formula; space group; case; theory; remark; result; experiment
TiNbN2; P4/mmm; -; rev-vdW-DF2; -; "density of states within about 0.2 eV of the Fermi energy 0.460 states/eV per atom; ⟨v_F⟩ 7.911 10⁵ m/s"; -
fcc Cu; -; -; DFT (LDA); -; bulk modulus B_0 201 GPa; bulk modulus 140 GPa (cold-drawn)
trigonal GaAlN2; P3m1; -1.5% uniaxial deformation along [1-100]; DFT-PBEsol; without LO-TO splitting; highest phonon wavenumber at q = 0 (without LO–TO splitting) 704 cm^-1; -
ScBi2FeO6; R3; -; PET-OMat-S (machine-learned potential); -; "second-order elastic constant C44 45.04 GPa; ν_H 0.297; speed of sound (longitudinal, polycrystalline) 4.702 km s⁻¹; speed of sound (shear waves, polycrystal) 2.527 km s⁻¹; elastic-constant Debye temperature T_D 353.1 K"; -
InGaSe2; I222; +0.5% uniaxial strain along [010]; MACE-MPA-0 (machine-learned potential); -; cell volume per atom 26.8 Å^3/atom; -
β-tin Si; I41/amd; -; r2SCAN+rVV10; -; cell volume per atom 15.2 Å^3/atom; Si (Fd-3m): volume 20.02 Å³/atom (diffraction)
cubic Pd3Cd7; Im-3m; -; DFT-PBEsol; -; cell volume per atom 20.4 Å^3/atom; -
rhombohedral Nb2CSi; R-3m; at a pressure of 15 GPa; DFT-PBE; -; cell volume per atom 13.3 Å^3/atom; -
monoclinic Fe5Pt3Ni4; Pm; +2.4% equibiaxial strain in (001); DFT-PBEsol; -; "lattice parameter a 5.271 Å; cell parameter along the b axis 3.717 Å; lattice parameter c 8.031 Å; density 12.21 g cm⁻³; average nearest-neighbor distance ⟨d_NN⟩ 2.526 Å; minimum first-shell distance around Fe 2.471 Å"; -
tetragonal TbMn9Si4; I4/mcm; -; DFT-PBE; -; "lattice parameter a 7.823 Å; lattice parameter c 11.62 Å"; -
GaAl3N4; P3m1; -; PW91; -; cell volume per atom 11.0 Å^3/atom; -
A15 V3Si; Pm-3n; -; DFT (LDA); -; density of states within about 0.2 eV of the Fermi energy 1.552 states/eV per atom; -
B1 MgO; -; +2.4% equibiaxial strain in (001), other strain components zero; SevenNet-0 (machine-learned potential); -; "strain energy per atom 10.06 meV per atom; average in-plane normal stress (+ tensile, − compressive) 6.740 GPa"; -
cubic Rb2SiF6; Fm-3m; uniaxial [001] strain of +1%, laterally clamped; DFT (r2SCAN); -; "lowest zone-center optical phonon frequency (negative if imaginary) 78.32 cm^-1; direction-averaged optical dielectric constant 1.877; static refractive index n(0) averaged over directions 1.370; extraordinary minus ordinary refractive index 0.000"; unstrained Rb2SiF6 (Fm-3m): refractive index 1.3534 (at 589 nm)
hexagonal MnNiGe; -; -3% equibiaxial strain in (0001); DFT-PBE; -; "density of states within about 0.2 eV of the Fermi energy 0.613 states/eV per atom; DOS spin polarization near E_F -4.76 %; max. atomic spin moment m_s 2.670 μ_B; strain energy per atom 24.71 meV per atom; average in-plane normal stress (+ tensile, − compressive) -11.32 GPa"; -
tetragonal LaYNb2O8; I-4; keeping the LaScNb2O8 lattice; AM05; -; electron effective mass m* 2.62 m₀; -